DFT results

formula	space group	case	method	remark	result	experimental value
Ru3GaC (ruthenium gallium carbide)	Pm-3m	-	AM05	-	calculated E_gap 0.00 eV	-
Li3AsO4	P-43n	-	WC	doubtful: it includes the strain energy of another functional's geometry	formation energy -1.77 eV atom⁻¹	Li3AsO4 (Pmn21): formation enthalpy = -1702 kJ/mol (298 K, Barin's thermochemical tables)
B8 MgTe	-	uniaxial [1-100] strain of -1%	GLLB-SC	-	hole eff. mass (directional harmonic avg.) 0.452 m_0	-
Ir2SbAsS2	P21	-	DFT-HSE06	-	calculated direct gap Eg,dir 2.380 eV; hole eff. mass (directional harmonic avg.) 0.436 m_0	-
LiAgPb2S3 (lithium silver lead sulfide)	Cm	-	DFT-PBEsol	-	frequency of the lowest Γ-point optical mode (negative values denote imaginary frequencies) 43.31 cm^-1	-
C20H14S2	P21/c	at 1 GPa	rVV10	-	hole eff. mass (directional harmonic avg.) 1.908 m_0	-
trigonal Se	-	-	MACE-MPA-0+D3(BJ) (machine-learned potential)	-	cell volume per atom 28.7 Å³ per atom	volume = 26.10 Å³/atom (diffraction)
Bi2WO6 (bismuth tungsten oxide)	Aea2	-3% equibiaxial strain in (001)	DFT-PBEsol	-	cell volume per atom 13.1 Å³ per atom	unstrained Bi2WO6 (Pca21): volume = 13.55 Å³/atom (diffraction)
KBa2O6I	Fm-3m	-	DD-RSH-CAM	-	calculated direct gap Eg,dir 6.700 eV	-
PbGe2Si5	Pmm2	+2.4% strain along the [001] axis, no transverse cell relaxation	Hartree-Fock	-	calculated E_gap 5.19 eV	-
PdPt2AgO6	Cmmm	+2.4% biaxial strain in the (001) plane, other dimensions held	PET-MAD-S 1.6 (machine-learned potential)	-	E_strain 18.61 meV per atom; average of the two in-plane principal stresses (tension taken as positive) 10.03 GPa	-
InScSe2	P4/mmm	-	revTPSS	-	N(E) within ~0.2 eV of EF 0.680 states/eV per atom; avg. Fermi velocity vF 4.952 10⁵ m/s	-